Compound & Space group & Case & Method & Remark & Result & experiment \\
\hline
Ag2CO3 & P21/m & at 8 GPa & PBEsol & - & atomic volume 11.0 Å³ per atom & Ag2CO3 (P21/m) at ambient pressure: volume 12.57 Å³/atom (diffraction) \\
InNiBi & F-43m & - & HSEsol & - & density of states within about 0.4 eV of the Fermi energy 0.367 states/eV per atom; highest phonon frequency at q = 0 for the cell used in the calculation 164.5 cm⁻¹ & - \\
ScSiSe3 & R-3 & - & LDA & - & formation enthalpy -1.08 eV/atom & - \\
aluminum monotelluride & Fm-3m & -0.75% uniaxial strain along [001] & r2SCAN & - & wavenumber of the lowest-lying optical phonon at the Brillouin zone centre (negative if imaginary) 116.9 cm⁻¹ & - \\
WMo2 & P-1 & +1.5% biaxial strain in the (010) plane & MVS & - & density of states within about 0.2 eV of the Fermi energy 0.515 states/eV per atom & - \\
CaLuLiS3 & C2/m & - & PBEsol & without LO-TO splitting & ω_max(Γ) 425 cm⁻¹ & - \\
indium arsenate & Cmcm & - & mBJ & - & electron effective mass m* 0.40 m_e & - \\
Na7LiO4 & Imm2 & - & HISS & - & highest phonon frequency at q = 0 for the cell used in the calculation 448.4 cm⁻¹; Li2O–Na2O mixing energy (P42/mnm endmembers as reference) 26.33 meV per atom & - \\
V3CN2 & Ima2 & on the lattice of Ta3CN2 & HSE06 & - & computed Eg 0.00 eV & - \\
Cd4Zn2Se3STe2 & C2 & - & SevenNet-l3i5 (machine-learned potential) & - & atomic volume 29.1 Å³ per atom & - \\
LaYCu2O4 & P-6m2 & 2 + 2 superlattice & PBEsol & - & atomic volume 16.4 Å³ per atom & - \\
TiSn3C4 & P3m1 & - & LDA & - & formation enthalpy 0.60 eV/atom & - \\